Simulation summary

Compound & Symmetry & Case & Functional & Remark & Result & experiment \\
\hline
In-doped rocksalt ZnO with In on 4.17% of cation sites and charge-compensating cation vacancies on 2.08% & - & stress-free, one quasi-random Zn45In2O48 cell & r²SCAN+rVV10 & not checked against measurements & lattice constant a 4.268 Å & - \\
B-substituted Al$_{0.67}$Sc$_{0.33}$N in the layered hexagonal phase, kept flat, with B at 16.7% cation-site occupancy & - & stress-free, one quasi-random Al24Sc16B8N48 cell & r2SCAN meta-GGA & not checked against measurements & lattice constant a 3.294 Å; lattice constant c 4.646 Å & - \\
zinc blende GaN with Si on 12.5% of the cation sites and compensating vacancies on 4.17% of the cation sites & - & stress-free, one quasi-random Ga40Si6N48 cell & r²SCAN+rVV10 & not checked against measurements & lattice constant a 4.444 Å & - \\
tetragonal Ni2 Sc2 Sn1 & P4/mbm & - & r2SCAN meta-GGA & - & lattice constant a 7.080 Å; lattice constant c 3.356 Å & a = 7.093, c = 3.38 Å (diffraction) \\
polar orthorhombic (Pca21) ZrO2 with Fe on 18.8% of the cation sites and compensating vacancies on 4.69% of the O sites & - & stress-free, one quasi-random Zr26Fe6O61 cell & DFT-LDA & not checked against measurements & lattice constant a 5.180 Å; lattice constant b 4.981 Å; lattice constant c 5.018 Å & - \\
wurtzite GaN alloyed with In at 8.33% of the cation sites & - & (0001) film at +3% biaxial strain, one quasi-random Ga44In4N48 cell & r2SCAN meta-GGA & not checked against measurements & lattice constant a 3.311 Å; lattice constant c 5.149 Å & - \\
wurtzite AlN alloyed with Y at 4.17% of the cation sites & - & stress-free, one quasi-random Al46Y2N48 cell & DFT (PBEsol) & not checked against measurements & lattice constant a 3.142 Å; lattice constant c 5.010 Å & - \\
polar orthorhombic (Pca21) ZrO$_{2}$ with Sr on 3.12% of the cation sites and compensating vacancies on 1.56% of the O sites & - & (001) film at -1% biaxial strain, one quasi-random Zr31SrO63 cell & r²SCAN+rVV10 & not checked against measurements & lattice constant a 5.229 Å; lattice constant b 5.015 Å; lattice constant c 5.140 Å & - \\
wurtzite-structure GaN containing 16.7 at.% zinc and 16.7 at.% titanium relative to total cations & - & (0001) film at +2% biaxial strain, one quasi-random Ga32Zn8Ti8N48 cell & r2SCAN meta-GGA & not checked against measurements & lattice constant a 3.281 Å; lattice constant c 5.121 Å & - \\
wurtzite-structure GaN containing 16.7 at.% zinc and 16.7 at.% titanium relative to total cations & - & stress-free, one quasi-random Ga32Zn8Ti8N48 cell & DFT-LDA & not checked against measurements & lattice constant a 3.181 Å; lattice constant c 5.140 Å & - \\
layered hexagonal (held flat) Al0.67Sc0.33N with Mg on 2.08% of the cation sites and Ti on 2.08% of the cation sites & - & stress-free, one quasi-random Al30Sc16TiMgN48 cell & r²SCAN+rVV10 & not checked against measurements & lattice constant a 3.438 Å; lattice constant c 4.285 Å & - \\
Ti-site co-substituted BaTiO$_{3}$ perovskite (1 Y + 1 Ta, 8-f.u. cell) & - & lowest arrangement found, stress-free, space group Cm, pseudocubic axes a ≤ b ≤ c & r²SCAN+rVV10 & not checked against measurements & lattice constant a 4.041 Å; lattice constant b 4.041 Å; lattice constant c 4.142 Å; volume per formula unit 67.62 Å³; mean bond angle at the anions that join octahedra 171.8 degrees; largest deviation of a cell angle from 90° 0.2 degrees & - \\